DFT results

Experiment gives Mo (Im-3m) a product of resistivity and mean free path of 6.2 10⁻¹⁶ Ω m² (film, 295 K, by Fuchs' model, Fuchs-Sondheimer fit of resistivity against thickness). Experiment gives unstrained Mo (Im-3m) a plasma energy of 5.78 eV (from infrared Drude fit, optical). With r2SCAN, we obtain for bcc Mo (-1.6% (110) biaxial strain) an average DOS within approximately ±0.2 eV of the Fermi level of 0.571 states/eV per atom, a ⟨v_F⟩ of 8.425 10⁵ m/s, a direction-averaged Drude plasma frequency of 8.850 eV, a direction-averaged ρλ of 6.089 10⁻¹⁶ Ω m², an E_strained − E_unstrained of 12.39 meV atom⁻¹ and a mean in-plane normal stress in the tension-positive convention of -8.321 GPa.